Calculated properties

We ran LDA on WNbS<sub>3</sub>Te (space group P3m1) (-1.5% biaxial strain in the (0001) plane) and found that its mean density of states in a window of roughly ±0.2 eV centred on E<sub>F</sub> is 0.483 states/eV per atom.
When CdPbSe<sub>2</sub> (cadmium lead selenide) (space group P4mm) (at 2 GPa) is calculated with r2SCAN+rVV10, the V/N is 26.0 Å³ per atom.
We ran PET-OMAD-S (machine-learned potential) on WGeSi2O8 (space group Pm) and found that its arithmetic mean of the Voigt and Reuss shear moduli is 158.2 GPa and its VRH Young's modulus is 395.0 GPa.
We ran PBEsol on Na2SnPbI6 (space group P4/mmm) (at 1.5 GPa) and found that its V/N is 43.5 Å³ per atom.
We ran r2SCAN on fcc lanthanum metal (space group Fm-3m) and found that its V/N is 37.0 Å³ per atom. Experiment gives it a volume of 37.30 Å³/atom (diffraction).
We ran GFN1-xTB (tight binding) on Ge<sub>3</sub>Si<sub>2</sub>C (space group P3m1) (-0.5% biaxial strain in the (0001) plane) and found that its V/N is 19.8 Å³ per atom.
We ran PBE on BaAl2TiO6 (space group I-42m) and found that its V/N is 10.9 Å³ per atom.
We ran PBE on Gd<sub>3</sub>CSb (space group Pm-3m) (+6.75% shear strain between [110] and [001]) (remark: doubtful) and found that its mean density of states in a window of roughly ±0.2 eV centred on E<sub>F</sub> is 0.891 states/eV per atom and its spin polarisation in the vicinity of the Fermi level is -26.80 %.
When MoWS<sub>2</sub>Se<sub>2</sub> (space group Cm) (+1.5% biaxial strain in the (100) plane) is calculated with GFN1-xTB (tight binding) (remark: doubtful: it relaxed to a cell whose proportions differ from the given one's by over 8%), the computed direct band gap is 1.392 eV. Measurements on MoWS2Se2 (alloy, P63/mmc) find an optical gap of 1.74 eV (nanostructure, UV-Vis absorbance).
We ran r2SCAN on NbSiAs (space group P4/nmm) and found that its formation energy is -0.65 eV atom⁻¹.
When AlB<sub>7</sub>N<sub>8</sub> (space group Cmm2) (-2% uniaxial strain along [001]) is calculated with PBE+D3(BJ), the m<sub>h</sub>* (harmonic average over directions) is 2.671 m_0, the total energy per atom referenced to zero strain is 8.324 meV atom⁻¹ and the uniaxial stress (+ tensile, − compressive) is -14.01 GPa.
When NbNBr (space group Pmn2<sub>1</sub>) (+0.5% uniaxial strain along [100]) is calculated with rev-vdW-DF2, the V/N is 21.5 Å³ per atom.
We ran PET-MAD-S 1.6 (machine-learned potential) on Nb<sub>4</sub>ZrC<sub>2</sub>N<sub>3</sub> (space group R3m) (+1.6% biaxial strain in the (0001) plane) and found that its V/N is 11.6 Å³ per atom.
When epsilon-FeSi (space group P213) is calculated with LDA (remark: doubtful: the gap is so narrow that the bands may be crossed or inverted), the computed direct band gap is 0.140 eV. Experimentally, FeSi (P213) has a smallest direct gap of 0.07 eV (cubic FeSi (B20), single crystal, 7 K, spectroscopic ellipsometry).
When a sheet of ZrSSe is calculated with PBEsol (remark: doubtful), the EA is 5.19 eV.
When intermetallic Mo<sub>6</sub>RuNi (space group Pm-3) is calculated with PBEsol, the mean density of states in a window of roughly ±0.2 eV centred on E<sub>F</sub> is 1.278 states/eV per atom.
When GeSi<sub>7</sub> (space group R3m) (-4.5% biaxial strain in the (0001) plane, other dimensions held) is calculated with PET-OMAD-S (machine-learned potential), the total energy per atom referenced to zero strain is 59.64 meV atom⁻¹ and the mean in-plane stress σ<sub>∥</sub> (positive = tensile) is -11.47 GPa.
We ran PET-MAD-S 1.6 (machine-learned potential) on CsCl-type ruthenium monoaluminide (-0.8% uniaxial strain along [001]) and found that its total energy per atom referenced to zero strain is 0.617 meV atom⁻¹ and its uniaxial stress (+ tensile, − compressive) is -1.885 GPa.
We ran rVV10 on FeTaSe<sub>4</sub> (iron tantalum selenide) (space group P-6m2) (spins alternating (0001) planes) and found that its mean density of states in a window of roughly ±0.4 eV centred on E<sub>F</sub> is 0.655 states/eV per atom, its maximum spin magnetic moment on a single atom is 1.704 μ_B and its energy difference E − E(FM start) is -2.98 meV per Fe atom.
We ran B3PW91 on cesium strontium iodide (space group Pm-3m) and found that its computed direct band gap is 5.187 eV.
When lead(II) zirconate (space group Amm2) is calculated with r2SCAN, the V/N is 14.7 Å³ per atom. As measured, it has a volume of 14.36 Å³/atom (diffraction).
We ran HSE06 on a sheet of HfZrTiSe6 (+0.75% biaxial strain in its plane) and found that its computed E<sub>g</sub> is 0.85 eV.
When zirconium disulphide (space group P4<sub>2</sub>/nmc) is calculated with PBE (remark: without LO-TO splitting), the maximum zone-center phonon frequency (no LO-TO splitting) is 361 cm-1. When ZrS2 (1T trigonal (phase I), P-3m1) is measured, the highest zone-centre phonon is 332.7 cm⁻¹ (powder, Raman scattering).
When ReMoO<sub>6</sub> (rhenium molybdenum oxide) (space group P6/mmm) is calculated with PET-OMAD-S (machine-learned potential), the bulk modulus K is 177 GPa.